| formula | symmetry | case | theory | remark | result | lab value |
|---|---|---|---|---|---|---|
| Cu2Ga2SeTe3 | C2 | Hg substituting for Ga, 1 in 8 | SevenNet-0 (machine-learned potential) | - | energy of substitution 0.69 eV | - |
| intermetallic MnFe₃Pt₄Ni₈ | Pmm2 | - | PBEsol+DMFT | - | long-time d-shell moment in the paramagnet (maximum over sites) 3.572 μ_B; maximum short-time (τ = 0) d-shell moment 3.729 μ_B | - |
| chalcopyrite ZnSiAs2 | I-42d | Hf substituting for Zn, 10% Hf | DD-PBE0 | - | calculated widest gap in the density of states around E_F 0.841 eV; net spin magnetisation per cell 2 μ_B; largest local spin magnetic moment μ_spin 0.608 μ_B | undoped ZnSiAs2 (I-42d): band gap 1.7 eV |
| Mo3WCr9 | R3m | - | hybrid DFT (HSE06) | - | formation energy from the elements 0.92 eV atom⁻¹ | - |
| VCrMnGe | F-43m | - | MACE-MPA-0 (machine-learned potential) | - | polycrystalline longitudinal elastic wave velocity v_l 5.881 km/s; v_t (polycrystal) 3.040 km/s; Debye temperature from elastic wave velocities 438.6 K | - |
| bismuth niobium oxide (BiNbO₄) | C2/c | - | DFT-PBEsol | - | formation energy from the elements -2.17 eV atom⁻¹ | - |
| strontium aluminum bismuth oxide (Sr₂AlBiO₆) | I4/m | (100) facet, 8.3 Å slab | hybrid DFT (HSE06) | - | valence band maximum below the vacuum level 6.56 eV | - |
| GaPOS₃ | P1 | neutral gallium vacancy, 36-atom cell, chemical potentials of the pure elements | hybrid DFT (HSE06) | - | defect formation energy 4.87 eV | - |
| yttrium ruthenium oxide (Y₃RuO₇) | C222₁ | - | r²SCANh | not the ground state | calculated widest gap in the density of states around E_F 1.925 eV; calculated gap between the highest occupied and lowest unoccupied levels 1.925 eV; largest local spin magnetic moment μ_spin 1.848 μ_B | - |
| titanium manganese fluoride (Ti₂MnF₉) | P3̄m1 | - | N12 | doubtful: it includes the strain energy of another functional's geometry | formation energy from the elements -3.17 eV atom⁻¹ | - |
| cesium zinc bromide (CsZnBr₃) | C2/m | - | hybrid DFT (HSE06) | - | volume per atom 38.6 Å^3/atom | - |
| intermetallic Ti₂NbAl₉ | I4/mmm | neutral titanium vacancy, 48-atom simulation cell | hybrid DFT (HSE06) | - | DOS within ~0.4 eV of E_F 0.260 states/eV per atom | - |
| (010) intermetallic NiCuAl surface | Cmcm | 17.6 Å slab | N12 | doubtful: it includes the strain energy of another functional's geometry | surface energy σ 2.14 J/m2 | - |
| Ba2PdAu3Ga4 | P-4m2 | neutral Ga vacancy (site 2 of 3), 30-atom cell, from the pure elements | hybrid DFT (HSE06) | doubtful: it includes the strain energy of another functional's geometry | defect formation energy 0.96 eV | - |
| (100) intermetallic MnCo₅Zn₂ surface | I4/mmm | 4.0 Å slab | DFT-PBEsol | - | average nearest-neighbour interatomic distance 2.364 Å; slab thickness between the outermost nuclei 3.113 Å; minimum atomic pair distance r_min 2.269 Å | - |
| Hf2PdCu | P4/mmm | Mo substituting for Hf, 1 in 16 | MACE-MPA-0 (machine-learned potential) | - | energy of substitution 0.95 eV | - |